{"compound": "In2 Pt1 Sc3", "space_group": "P4/mmm, tetragonal", "method": "HISS", "computed band gap Eg [eV]": 0.00}
{"compound": "Na3BiSe4", "space_group": "I-42m", "method": "r2SCAN meta-GGA", "remark": "without LO-TO splitting", "highest optical phonon frequency at Γ [cm⁻¹]": 208}
{"compound": "Hf2S", "space_group": "P63/mmc", "system": "-2.4% biaxial strain in the (10-10) plane", "method": "DFT (PBEsol)", "remark": "without LO-TO splitting", "highest optical phonon frequency at Γ [cm⁻¹]": 345}
{"compound": "ordered IrIn0.5Ga0.5", "space_group": "P4/mmm, tetragonal", "method": "r2SCAN meta-GGA", "remark": "without LO-TO splitting", "highest optical phonon frequency at Γ [cm⁻¹]": 228}
{"compound": "CuAu-ordered copper indium sulfide", "space_group": "P-4m2, tetragonal", "system": "-1% equibiaxial strain in (001)", "method": "DFT (PBEsol)", "remark": "without LO-TO splitting", "highest optical phonon frequency at Γ [cm⁻¹]": 308, "expt.": "unstrained CuInS2 (I-42d): highest zone-centre phonon = 328 cm⁻¹ (infrared spectroscopy)"}
{"compound": "ordered Sr2Zn0.5Cd0.5As2", "space_group": "Cm, monoclinic", "method": "PBEsol0", "computed band gap Eg [eV]": 1.78}
{"compound": "Y4AuZn", "space_group": "P4/mmm", "method": "MACE-MPA-0 (machine-learned potential)", "remark": "without LO-TO splitting", "highest optical phonon frequency at Γ [cm⁻¹]": 132}
{"compound": "F6 La1 Rh1", "space_group": "R-3, rhombohedral", "method": "DFT (PBEsol)", "remark": "without LO-TO splitting", "highest optical phonon frequency at Γ [cm⁻¹]": 597}